First-principles data

According to MACE-MPA-0 (machine-learned potential), Ga5N3O3 (Pmm2) has a θD^el of 406.1 K.
According to DFT (LDA), SeOCl2 (P21/m) (remark: doubtful: it relaxed to a cell whose proportions differ from the given one's by over 8%; without LO-TO splitting) has a highest phonon wavenumber at q = 0 (without LO–TO splitting) of 922 cm⁻¹.
According to r2SCAN+rVV10+SOC, monoclinic Be2Ge2P3As (No. 5) has a formation energy of -0.31 eV/atom.
At the DFT-PBEsol level, tetragonal La2PSb (No. 123) (on the lattice of La2AsSb) shows a calculated energy band gap of 0.00 eV.
At the DFT (r2SCAN) level, zinc-blende BeSe (F-43m) (+1.5% shear strain between [001] and [110]) shows a mean nearest-neighbor separation of 2.228 Å, a shortest Be nearest-neighbour distance of 2.228 Å and a maximum distance from Be to its first-shell neighbors of 2.247 Å.
At the MACE-MPA-0 (machine-learned potential) level, antiperovskite Co3InN shows an average volume per atom of 11.3 Å³/atom.
At the HSE06+D3(BJ) level, Sb4Se3 (Pnma) shows a calculated energy band gap of 1.85 eV.
According to PET-OMat-S (machine-learned potential), tetragonal FePt2Ni (No. 123) (-0.5% biaxial strain in the (001) plane) has a wavenumber of the lowest-lying optical phonon at the Brillouin zone centre (negative if imaginary) of 95.56 cm⁻¹.
At the vdW-DF-C09 level, triclinic Zn2Pb2BiAsSb2 (No. 1) shows an average volume per atom of 31.8 Å³/atom.
In experiments on AgAlO2 (3-layer polytype, R-3m), the highest zone-centre phonon is 711 cm⁻¹ (powder, Raman). At the DFT (r2SCAN) level, orthorhombic AgAlO2 (remark: without LO-TO splitting) shows a highest phonon wavenumber at q = 0 (without LO–TO splitting) of 871 cm⁻¹.
At the DFT (r2SCAN) level, orthorhombic InAlGa2Sb4 (No. 38) shows a formation energy of -0.23 eV/atom.
According to MACE-MPA-0 (machine-learned potential), monoclinic Sr6Ag3AlSn2 (No. 5) has a bulk modulus of 23 GPa.